| Crystal | Symmetry | Case | experiment | Method | Remark | Result |
|---|---|---|---|---|---|---|
| SrMg₂Se₃ | P3̄m1 | - | - | r2SCAN+rVV10 | - | volume 23.4 Å³/atom |
| CuCo₂O₃(OH) | P2₁/m | no spin | - | r2SCAN+U | - | density 5.81 g/cm³ |
| Fe₂Co₄ZnAl | P4/mmm | (1 1 1) slab | - | r2SCAN | - | work function 4.29 eV |
| Ruddlesden-Popper Ca₃Ti₂O₇ | - | - | band gap = 3.94 eV (single crystal, 300 K, optical absorption) | HSE06 | - | calculated least direct gap 4.11 eV |
| In₁₄CrGe₆S₂₈ | P1̄ | - | - | r2SCANh | - | density 4.44 g/cm³; energy above competing phases 87 meV/atom |
| KNi₃SbO₆ | C2/m | - | - | r2SCAN+U | the magnetic order is undecided | largest atomic moment 1.69 μB; magnetisation 0.18 T; lead of parallel spins over the best other order -32 meV per magnetic atom |
| CoNi₅RuPt₅ | Pmmm | - | - | r2SCAN | - | density 15.08 g/cm³; energy above competing phases 37 meV/atom; cohesive energy 5.31 eV/atom; states at Fermi level 0.86 per eV per atom |
| MoIr5Pt3 | P42/mcm | (100) surface | - | r2SCAN | - | work function 5.26 eV |
| antifluorite magnesium germanide | - | interstitial H | - | SCAN | - | change of the cell's net moment with one H atom added 0.00 μB |
| W₂Ni₃Si | R3̄m | - | - | r2SCAN | - | formation energy -0.31 eV/atom |
| Cs2Sn2O3 | R-3m | (0001) surface | - | r2SCAN | may be polar | surface energy 0.39 J/m2 |
| Bi₈W₇Se₁₂S₁₄ | P3 | - | - | r2SCAN+rVV10 | - | formation energy -0.67 eV/atom |
| RbKSi4O9 | P-1 | - | - | r2SCAN | - | calculated band gap 4.79 eV |
| thortveitite-type indium germanate | - | - | - | an optimally tuned hybrid (PBE-based) | - | tuned share of exact exchange at short range 31.5 %; spread of the Wannier function that it's tuned on 0.88 Å² |
| Yb6Cu22Al | Fm-3m | interstitial H | - | r2SCAN | - | binding energy of one added H atom 1.05 eV; volume that one added H atom takes up -3.4 Å³; change of the cell's net moment with one H atom added 0.00 μB |
| Co₄IrPt₄ | C2/m | - | - | r2SCAN | - | shear modulus 87 GPa; Young's modulus 233 GPa |